Simulation summary

Calculations on Ca3 F12 Li2 V2 [C2/m] with r2SCAN+U yield a calculated bandgap of 3.03 eV.
Calculations on Tl3BiCl6 [P42/mmc] with DFT-PBE yield a calculated bandgap of 2.68 eV.
With DD-RSH-CAM with spin-orbit coupling, we obtain for B2 Ba1 Se6 [Cmce] a calculated bandgap of 3.20 eV.
With DD-r2SCANH with spin-orbit coupling, we obtain for La1 O1 Sc1 Se2 [P21/m] a calculated bandgap of 2.56 eV.
Calculations on Al1 Ca1 Lu1 O4 [C2/m] with DFT (r2SCAN) yield a calculated bandgap of 4.25 eV.
With hybrid DFT (HSE06), we obtain for B1 F4 In1 [Pnma] a calculated bandgap of 5.36 eV.
With hybrid DFT (HSE06), we obtain for O25 Pb7 Si6 Th3 [P1] a calculated bandgap of 4.07 eV.
Calculations on O2 Se1 [Ama2] with hybrid DFT (HSE06) yield a calculated bandgap of 4.90 eV.
Calculations on Ba2 La2 Mg1 O12 Ti3 [R-3m] with r2SCANh yield a calculated bandgap of 3.72 eV.
With r2SCAN+U, we obtain for layered LiFeO2 [R-3m] a calculated bandgap of 1.51 eV.
With hybrid DFT (HSE06), we obtain for Bi1 Lu1 O1 Zn1 [P4/nmm] a calculated bandgap of 0.29 eV.
Calculations on CrCl3 [R-3c] with DFT-PBE yield a calculated bandgap of 0.69 eV. When CrCl3 (monoclinic layered, C2/m) is measured, the optical gap is 3.1 eV (optical transmission).
Calculations on K1 Te2 Tl1 [I-4] with r2SCAN+rVV10 yield a calculated bandgap of 0.15 eV.
With DFT (r2SCAN), we obtain for CaMn4O8 [Cm] a calculated bandgap of 1.24 eV.
With DFT (r2SCAN), we obtain for Ac2NiFeO6 [Fm-3m] a calculated bandgap of 0.00 eV.
Calculations on wurtzite MgSe [P63mc] with HSEsol yield a calculated bandgap of 3.55 eV. Measurements on MgSe (zinc blende, F-43m) find a band gap of 4.05 eV (300 K).